Computed values

Calculations on ZrSiC2 in R3m (+2.25% uniaxial strain along [0001], other dimensions held) with PBEsol+SOC yield a calculated smallest direct gap of 0.888 eV.
Calculations on rhombohedral LaAlO<sub>3</sub> in R-3c with HSE06@PBE yield a calculated smallest direct gap of 5.991 eV. Experimentally, it has a band gap of 5.5 eV (rhombohedral perovskite, single crystal, 300 K, VUV optical absorption).
With GW (G₀W₀@PBE), we obtain for hawleyite (CdS) a calculated smallest direct gap of 1.925 eV. As measured, it has a band gap of 2.4 eV (sphalerite).
With r²SCAN, we obtain for MgGeN<sub>2</sub> in P3m1 (biaxial ε<sub>∥</sub> = -1.5%, (0001) plane) a calculated smallest direct gap of 0.741 eV. Measurements on MgGeN2 (Pna21) find a band gap of 4.28 eV (film, optical transmittance).
With HSE06, we obtain for half-Heusler ScNiSb in F-43m (+0.75% biaxial strain in the (001) plane) a calculated smallest direct gap of 1.653 eV.
Calculations on zinc-blende AlP with HSE06@PBE yield a calculated smallest direct gap of 4.146 eV. Experiment gives it a smallest direct gap of 3.55 eV (300 K).
Calculations on ordered Sc<sub>0.5</sub>Al<sub>0.5</sub>N in P3m1 (biaxial ε<sub>∥</sub> = +2.4%, (0001) plane) with GW (G₀W₀@PBE) yield a calculated smallest direct gap of 3.807 eV.
With GW (G₀W₀@PBE), we obtain for rock-salt PbSe in Fm-3m a calculated smallest direct gap of 0.594 eV. Experiment gives it a smallest direct gap of 0.29 eV (rocksalt, 300 K, direct).
Calculations on c-BN with PBEsol+D3(BJ) yield a calculated smallest direct gap of 8.816 eV. In the lab, BN (hexagonal (layered), P63/mmc) shows a smallest direct gap of 6.42 eV (film, 300 K, photocurrent excitation spectroscopy).
With LDA, we obtain for SiC in Imm2 a calculated smallest direct gap of 1.552 eV. Experimentally, SiC (cubic, F-43m) has a smallest direct gap of 6.0 eV (300 K).
Calculations on LuNiSb in F-43m (on the lattice of ScNiSb) with PBEsol yield a calculated smallest direct gap of 1.380 eV.
Calculations on B2PSb in R3m with PBE0@PBE yield a calculated smallest direct gap of 2.973 eV.
Calculations on NaNCO in R3m (biaxial ε<sub>∥</sub> = -1%, (11-20) plane) with AM05 yield a calculated smallest direct gap of 4.731 eV.
With LDA, we obtain for CaZn<sub>2</sub>P<sub>2</sub> in P-3m1 a calculated smallest direct gap of 1.117 eV.
Calculations on ordered Ga<sub>0.5</sub>Al<sub>0.5</sub>N in R3m with PBEsol yield a calculated smallest direct gap of 2.665 eV.
Calculations on Li2CaGeO4 in I-42m (+1.5% biaxial strain in the (001) plane) with HSEsol yield a calculated smallest direct gap of 5.994 eV.